Calculated properties

With DFT-PBEsol, we obtain for orthorhombic InS in Pnnm (under biaxial strain of +0.5% in the (100) plane) (remark: without LO-TO splitting) a maximum zone-center phonon frequency (no LO-TO splitting) of 315 cm-1. Experimentally, unstrained InS (Pnnm) has a highest zone-centre phonon of 317.6 cm⁻¹ (single crystal, 300 K, Raman scattering).
With DFT-PBEsol, we obtain for tetragonal TaWGe in P4/nmm (remark: without LO-TO splitting) a maximum zone-center phonon frequency (no LO-TO splitting) of 259 cm-1.
With DFT-r2SCAN, we obtain for orthorhombic Au₄PdSn₃ in Pmm2 (remark: without LO-TO splitting) a maximum zone-center phonon frequency (no LO-TO splitting) of 171 cm-1.
Calculations on tetragonal Ag₂IrNiCu₂Al₂ in P-4m2 with DFT-PBEsol (remark: without LO-TO splitting) yield a maximum zone-center phonon frequency (no LO-TO splitting) of 279 cm-1.
With DFT-PBEsol, we obtain for orthorhombic GeGa₂O₄ in Ama2 (remark: without LO-TO splitting) a maximum zone-center phonon frequency (no LO-TO splitting) of 820 cm-1.
With DFT-HSE06, we obtain for Tl2WO4 in I-42m (remark: without LO-TO splitting) a maximum zone-center phonon frequency (no LO-TO splitting) of 948 cm-1.
Calculations on rhombohedral KTlPb₂Br₆ in R3 (at the lattice parameters of KTlSn₂Br₆) with MACE-MPA-0 (machine-learned potential) (remark: without LO-TO splitting) yield a maximum zone-center phonon frequency (no LO-TO splitting) of 138 cm-1.
Calculations on orthorhombic InAl₂P₃ in Immm (at the lattice parameters of GaAl₂P₃) with DFT-HSE06 (remark: without LO-TO splitting) yield a maximum zone-center phonon frequency (no LO-TO splitting) of 378 cm-1.
With DFT-r2SCAN, we obtain for Ca4Cu4SbAs3 in I4mm (at 10 GPa) (remark: without LO-TO splitting) a maximum zone-center phonon frequency (no LO-TO splitting) of 274 cm-1.
Calculations on monoclinic Hf₂SSe₃ in C2/m with PET-MAD-S 1.6+D3(BJ) (machine-learned potential) (remark: without LO-TO splitting) yield a maximum zone-center phonon frequency (no LO-TO splitting) of 294 cm-1.
Calculations on hexagonal RbAlPH in P6₃mc (ε_biax = +3% in the (0001) plane, all other strains zero) with PET-OMAD-S (machine-learned potential) (remark: without LO-TO splitting) yield a maximum zone-center phonon frequency (no LO-TO splitting) of 1615 cm-1.
With DFT-r2SCAN, we obtain for tetragonal Sr₂BiO₂ in I4/mmm (remark: without LO-TO splitting) a maximum zone-center phonon frequency (no LO-TO splitting) of 393 cm-1.